[LMBJ] monoclinic MnGe₃SSe₃ (space group Cm) (remark: not the ground state): net magnetic moment μ = 0.6 μ_B/atom
[LDA+U] monoclinic NiWO₄ (space group P2/c), under biaxial strain of +2% in the (010) plane: net magnetic moment μ = 0.3 μ_B/atom
[DFT (PBEsol)] monoclinic Co₂AgNi₅ (space group P2): net magnetic moment μ = 0.8 μ_B/atom
[rev-vdW-DF2] orthorhombic Fe₃C₂ (space group Cmcm): net magnetic moment μ = 0.7 μ_B/atom
[MS1] FeCo2Ni (space group P4/mmm), on the lattice of WCo2Ni: net magnetic moment μ = 1.8 μ_B/atom
[DFT (PBEsol)] tetragonal Sc₆Ru₄FeCo (space group P4/mmm), +3% uniaxial deformation along [100], cell otherwise fixed: net magnetic moment μ = 0.1 μ_B/atom
[r²SCAN+SOC] MnCu4Hg5 (space group P4/mmm): net magnetic moment μ = 0.4 μ_B/atom
[DFT (r2SCAN)] Bi2FeAlO6 (space group P4/mmm): net magnetic moment μ = 0.5 μ_B/atom
[optB88-vdW+SOC] Cr3FeS4 (space group I-42m) (remark: doubtful): net magnetic moment μ = 1.0 μ_B/atom
[DFT (r2SCAN)] CsRb2MnO4 (space group I-42m): net magnetic moment μ = 0.2 μ_B/atom
[DFT (LDA)] tetragonal Y₂CoNi₄Si₃ (space group P4̄m2): net magnetic moment μ = 0.2 μ_B/atom
[DFT (LDA)] Heusler Co₂FeSi: net magnetic moment μ = 1.2 μ_B/atom [experiment: saturation moment per atom = 1.5 μB (L2_1, 5 K, bulk, prepared at 1000 C)]
[r²SCAN-L] MnAlO3 (space group R-3) (remark: not the ground state): net magnetic moment μ = 0.8 μ_B/atom
[DFT (r2SCAN)] orthorhombic MnAlGe (space group Pmmn), FM configuration: net magnetic moment μ = 0.8 μ_B/atom [experiment: MnAlGe (Cu2Sb type, P4/nmm): saturation moment per atom = 0.567 μB (spontaneous moment)]
[DFT (r2SCAN)] Mg5CuNi2O8 (space group P4/mmm) (remark: doubtful): net magnetic moment μ = 0.2 μ_B/atom
[HSE03] KV2S2O (space group P4/mmm), +1.6% biaxial strain in the (001) plane: net magnetic moment μ = 0.0 μ_B/atom
[hybrid DFT (HSE06)] orthorhombic CsErCdTe₃ (space group Cmcm), under uniaxial strain of +1.5% in the [001] direction: net magnetic moment μ = 0.5 μ_B/atom
[PBEsol+SOC] triclinic C₈H₁₂Cl₄N₄O₂V₂ (space group P1̄), under 0.5 GPa pressure: net magnetic moment μ = 0.1 μ_B/atom
[HISS] tetragonal CrCo₄Ga₃ (space group P4/mmm), under 16 GPa pressure: net magnetic moment μ = 0.7 μ_B/atom [experiment: CoCr0.25Ga0.75 (alloy) at ambient pressure: saturation moment per atom = 0.35 μB (0 K, quenched, bulk magnetic measurements)]
[BLYP] Mn6FeGaO2 (space group Fm-3m): net magnetic moment μ = 2.2 μ_B/atom
[PBEsol+SOC] orthorhombic CoFe (space group Pmma) (remark: not the ground state): net magnetic moment μ = 0.5 μ_B/atom [experiment: CoFe (Pm-3m): net moment = 2.42 μB/atom (at room temperature, by vibrating sample magnetometry, on an annealed powder)]
[DFT (PBEsol)] monoclinic Mn₂Au₄Pd₃ (space group C2/m) (remark: not the ground state): net magnetic moment μ = 1.0 μ_B/atom
[HSE03] rhombohedral BaSc₂FeO₆ (space group R3̄): net magnetic moment μ = 0.2 μ_B/atom
[hybrid DFT (HSE06)] tetragonal Mn₄Pt₄Ni (space group I4/mmm) (remark: not the ground state): net magnetic moment μ = 2.0 μ_B/atom
[DFT (r2SCAN)] monoclinic Na₂Li₂MoO₄ (space group C2/m): net magnetic moment μ = 0.2 μ_B/atom
[DFT (LDA)] trigonal SrIrRhO₆ (space group P312): net magnetic moment μ = 0.2 μ_B/atom
[OFR2] MnCo2Pb (space group Fm-3m): net magnetic moment μ = 1.3 μ_B/atom
[r²SCAN+rVV10] SrMnCl4 (space group P2/m), spins up-up-down: net magnetic moment μ = 0.3 μ_B/atom
[MGGAC] FeAl2B2 (space group P4/mbm): net magnetic moment μ = 0.1 μ_B/atom
[HISS] hexagonal Mn₆NiBi₂ (space group P6̄2m) (remark: doubtful): net magnetic moment μ = 0.0 μ_B/atom
[hybrid DFT (HSE06)] MnPd5 (space group Amm2), -0.75% uniaxial strain along [100]: net magnetic moment μ = 0.1 μ_B/atom
[DFT (r2SCAN)] cubic RuIr₂Ge (space group Fm3̄m): net magnetic moment μ = 0.9 μ_B/atom